Compound; Symmetry; Case; Functional; Result; lab value
tin platinum sulfide (SnPtS4); P3m1; -0.8% uniaxial strain along [11-20]; HSE06@PBE; theoretical bandgap energy 1.39 eV; -
GeSnI4; -; sheet, +1.5% biaxial strain in its plane; PBE+D3(BJ); electron band mass 0.26 m0; -
cesium gallium telluride (CsGaTe2); C2/c; -3% biaxial strain in the (010) plane; PET-MAD-S 1.6 (machine-learned potential); "E_strain 7.696 meV/atom; mean in-plane stress σ∥ (positive = tensile) -1.088 GPa"; -
CuAu-ordered GaSb0.5As0.5; -; -; DFT-PBE; atomic volume 26.9 Å3/atom; -
Hf2Zr3TiN6; P3m1; -2.4% biaxial strain in the (0001) plane; PET-OMAD-S (machine-learned potential); atomic volume 11.0 Å3/atom; -
gallium telluride (GaTe); -; 2D sheet; LAK; theoretical bandgap energy 1.73 eV; -
intermetallic PtNi2; I4/mmm; on the lattice of FeNi2; DFT-PBEsol; magnetic moment 0.47 μ_B/atom; -
GaAlN2; P3m1; +1.5% uniaxial strain along [0001]; DFT-PBE; theoretical min. direct gap 2.410 eV; -
tungsten carbide (WC); Cmcm; -2.4% uniaxial strain along [100]; SevenNet-l3i5 (machine-learned potential); atomic volume 11.0 Å3/atom; unstrained WC (P-6m2): volume = 10.32 Å³/atom (diffraction)
Al2BN3; P3m1; -; CHGNet 0.3.0 (machine-learned potential); atomic volume 9.0 Å3/atom; -
ordered Cd0.25Zn0.75O; R3m; -; DFT-PBEsol; incompressibility 130 GPa; -
ordered ZnGeAs0.5P1.5; C2; at 3 GPa; DFT-r2SCAN; "first-shell As bond distance (max.) 2.414 angstrom; volumetric strain -3.374 %"; -